r²SCAN gives LaPt₂Al₂ (P4/mmm, no. 123) (fixed LaPt₂Zn₂ cell) (remark: without LO-TO splitting) a maximum zone-center phonon frequency (no LO-TO splitting) of 358 cm^-1. r²SCAN gives Ta₂PdSi₂ (Immm, no. 71) (remark: without LO-TO splitting) a maximum zone-center phonon frequency (no LO-TO splitting) of 502 cm^-1. PET-MAD-S 1.6+D3(BJ) (machine-learned potential) gives TaP (I41md) (remark: without LO-TO splitting) a maximum zone-center phonon frequency (no LO-TO splitting) of 404 cm^-1. Experiment gives TaP (I41md) a highest zone-centre phonon of 410.9 cm⁻¹ (non-centrosymmetric body-centred tetragonal (NbAs type), single crystal, 300 K, polarized micro-Raman). PBEsol predicts that Ca₃PbF₈ (Pm3̄m, no. 221) (under biaxial strain of +1.6% in the (001) plane, other dimensions fixed) (remark: without LO-TO splitting) has a maximum zone-center phonon frequency (no LO-TO splitting) of 376 cm^-1. PBEsol predicts that Ta₂W₂Nb (C2/m, no. 12) (remark: without LO-TO splitting) has a maximum zone-center phonon frequency (no LO-TO splitting) of 219 cm^-1. Stillinger-Weber (force field) gives CdHgZn₂Se₄ (P3m1, no. 156) (remark: without LO-TO splitting) a maximum zone-center phonon frequency (no LO-TO splitting) of 321 cm^-1. rVV10 predicts that ZrPt₃S₃Se₅ (Pm, no. 6) (remark: without LO-TO splitting) has a maximum zone-center phonon frequency (no LO-TO splitting) of 346 cm^-1. r²SCAN gives MgSiF₆ (magnesium fluorosilicate) (Fm3̄m, no. 225) (remark: without LO-TO splitting) a maximum zone-center phonon frequency (no LO-TO splitting) of 740 cm^-1. LDA gives ordered In₀.₂₅Ga₀.₇₅Sb (R3m, no. 160) (remark: without LO-TO splitting) a maximum zone-center phonon frequency (no LO-TO splitting) of 221 cm^-1. PET-OMat-S (machine-learned potential) predicts that LaAu2ZnGe (I-4m2) (remark: without LO-TO splitting) has a maximum zone-center phonon frequency (no LO-TO splitting) of 186 cm^-1. PET-OMAD-S (machine-learned potential) predicts that PbS (lead(II) sulfide) (P2₁/m, no. 11) (remark: without LO-TO splitting) has a maximum zone-center phonon frequency (no LO-TO splitting) of 240 cm^-1. Experimentally, PbS (Fm-3m) has a highest zone-centre phonon of 65 cm⁻¹ (at 300 K). r²SCAN predicts that LaBiCu2O2Te2 (P4mm) (remark: without LO-TO splitting) has a maximum zone-center phonon frequency (no LO-TO splitting) of 396 cm^-1. r²SCAN predicts that BaZrWO₆ (P312, no. 149) (remark: without LO-TO splitting) has a maximum zone-center phonon frequency (no LO-TO splitting) of 789 cm^-1. PET-OMat-S (machine-learned potential) gives MgYSn₂ (P4/mmm, no. 123) (applied [001]–[110] shear of +2.25%) (remark: without LO-TO splitting) a maximum zone-center phonon frequency (no LO-TO splitting) of 204 cm^-1. B3LYP gives KCoO₂ (P4/nmm, no. 129) (-1% (001) biaxial strain) (remark: not the ground state; without LO-TO splitting) a maximum zone-center phonon frequency (no LO-TO splitting) of 782 cm^-1. rVV10 predicts that Se₂Te (C2, no. 5) (remark: doubtful: it relaxed to a cell whose proportions differ from the given one's by over 8%; without LO-TO splitting) has a maximum zone-center phonon frequency (no LO-TO splitting) of 166 cm^-1. PET-OMat-S (machine-learned potential) gives La₃AuGa₂ (P4/mmm, no. 123) (-0.75% (001) biaxial strain) (remark: without LO-TO splitting) a maximum zone-center phonon frequency (no LO-TO splitting) of 131 cm^-1. r²SCAN predicts that La₂RhTe (R3̄m, no. 166) (remark: without LO-TO splitting) has a maximum zone-center phonon frequency (no LO-TO splitting) of 145 cm^-1. r²SCAN predicts that VSi₂ (vanadium disilicide) (Cmcm, no. 63) (fixed TiSi₂ cell) (remark: without LO-TO splitting) has a maximum zone-center phonon frequency (no LO-TO splitting) of 406 cm^-1. PET-MAD-S 1.6 (machine-learned potential) predicts that VGe (P213) (on the lattice of RuGe) (remark: without LO-TO splitting) has a maximum zone-center phonon frequency (no LO-TO splitting) of 332 cm^-1. PET-OMat-S (machine-learned potential) gives cubic Cs2NaAlF6 (Fm-3m) (+1% biaxial strain in the (001) plane) (remark: without LO-TO splitting) a maximum zone-center phonon frequency (no LO-TO splitting) of 496 cm^-1. SevenNet-0 (machine-learned potential) predicts that CdLaLuSiO₆ (R3, no. 146) (remark: without LO-TO splitting) has a maximum zone-center phonon frequency (no LO-TO splitting) of 695 cm^-1. r2SCAN+D3(BJ) gives GeBiTe2Se (C2) (+1% biaxial strain in the (001) plane) (remark: without LO-TO splitting) a maximum zone-center phonon frequency (no LO-TO splitting) of 300 cm^-1. HSE06 predicts that Ag₂CdI₄ (silver cadmium iodide) (I4̄2m, no. 121) (-1.2% (100) biaxial strain) (remark: without LO-TO splitting) has a maximum zone-center phonon frequency (no LO-TO splitting) of 141 cm^-1. r²SCAN predicts that B20 PtAl (P2₁3, no. 198) (+0.8% (111) biaxial strain) (remark: without LO-TO splitting) has a maximum zone-center phonon frequency (no LO-TO splitting) of 339 cm^-1. PET-OMAD-S (machine-learned potential) gives NaIrSe₂ (R3̄m, no. 166) (remark: without LO-TO splitting) a maximum zone-center phonon frequency (no LO-TO splitting) of 213 cm^-1. PET-MAD-S 1.6+D3(BJ) (machine-learned potential) predicts that ZnAl₂Se₄ (zinc aluminum selenide) (I4̄2m, no. 121) (remark: without LO-TO splitting) has a maximum zone-center phonon frequency (no LO-TO splitting) of 416 cm^-1. HSE06 predicts that BaSiN₂ (I4̄2d, no. 122) (remark: without LO-TO splitting) has a maximum zone-center phonon frequency (no LO-TO splitting) of 1004 cm^-1. r²SCAN predicts that V5Pd (P4/mmm) (on the lattice of Ti5Pd) (remark: without LO-TO splitting) has a maximum zone-center phonon frequency (no LO-TO splitting) of 257 cm^-1. HSE06 gives MnZn₂CoSe₄ (P4̄2m, no. 111) (+1.5% strain along [001], no Poisson relaxation) (remark: without LO-TO splitting) a maximum zone-center phonon frequency (no LO-TO splitting) of 257 cm^-1. LDA gives TlZnF₃ (Pm3̄m, no. 221) (remark: without LO-TO splitting) a maximum zone-center phonon frequency (no LO-TO splitting) of 414 cm^-1. HSE06 predicts that ScRhNiZn (F4̄3m, no. 216) (remark: without LO-TO splitting) has a maximum zone-center phonon frequency (no LO-TO splitting) of 254 cm^-1.